DFT results

Task: estimate the GGA-PBEsol result for CHfNTi in P4/mmm (+1.6% uniaxial strain parallel to [001]) (remark: without LO-TO splitting).
Answer: ω_max(Γ) 622 1/cm

Task: estimate the GFN1-xTB (tight binding) result for Ga6NP5 in C222 (remark: without LO-TO splitting).
Answer: ω_max(Γ) 360 1/cm

Q: What does DFT-LDA give for silicon dioxide in I41/amd (remark: without LO-TO splitting)?
A: The ω_max(Γ) is 939 1/cm.
As measured, SiO2 (P42/mnm) has a highest zone-centre phonon of 966.2 cm⁻¹ (Raman).

Task: estimate the MACE-MPA-0 (machine-learned potential) result for BiNa2O6P in R-3 (remark: without LO-TO splitting).
Answer: ω_max(Γ) 595 1/cm

Q: What does GGA-PBE give for wurtzite BP in P63mc (remark: without LO-TO splitting)?
A: The ω_max(Γ) is 797 1/cm.
Experimentally, BP (zinc blende, F-43m) has a highest zone-centre phonon of 794 cm⁻¹ (300 K, Raman scattering).

Q: What does r²SCAN give for KO6ScZr2 in P4/mmm (remark: without LO-TO splitting)?
A: The ω_max(Γ) is 841 1/cm.

Task: estimate the MACE-MPA-0 (machine-learned potential) result for β-Y2Si2O7 in C2/m (+1.5% uniaxial strain along [010], other dimensions held) (remark: without LO-TO splitting).
Answer: ω_max(Γ) 1032 1/cm

Q: What does GGA-PBEsol give for Au2KRb in Fm-3m (at a pressure of 3 GPa) (remark: without LO-TO splitting)?
A: The ω_max(Γ) is 133 1/cm.

Task: estimate the r²SCAN result for NiAs-type CuSn (+1% uniaxial strain parallel to [0001]) (remark: without LO-TO splitting).
Answer: ω_max(Γ) 220 1/cm

Task: estimate the PET-OMat-S+D3(BJ) (machine-learned potential) result for MgSe2Zn in P63mc (remark: without LO-TO splitting).
Answer: ω_max(Γ) 334 1/cm

Q: What does PET-MAD-S 1.6 (machine-learned potential) give for SiTi in Fm-3m (biaxially strained by -1.5% in the (001) plane) (remark: without LO-TO splitting)?
A: The ω_max(Γ) is 450 1/cm.

Task: estimate the r²SCAN result for Te5Tl2 in I4/m (remark: without LO-TO splitting).
Answer: ω_max(Γ) 156 1/cm

Task: estimate the RPBE result for Hg2HfSe4 in I-4 (remark: without LO-TO splitting).
Answer: ω_max(Γ) 213 1/cm

Task: estimate the SevenNet-0 (machine-learned potential) result for Li2TaNbO6 in P4/mmm (remark: without LO-TO splitting).
Answer: ω_max(Γ) 869 1/cm

Q: What does PET-OMat-S (machine-learned potential) give for Mo3N6Nb2Zr in P3m1 (remark: without LO-TO splitting)?
A: The ω_max(Γ) is 607 1/cm.

Task: estimate the PET-OMat-S (machine-learned potential) result for TaWCN in P-6 (remark: without LO-TO splitting).
Answer: ω_max(Γ) 797 1/cm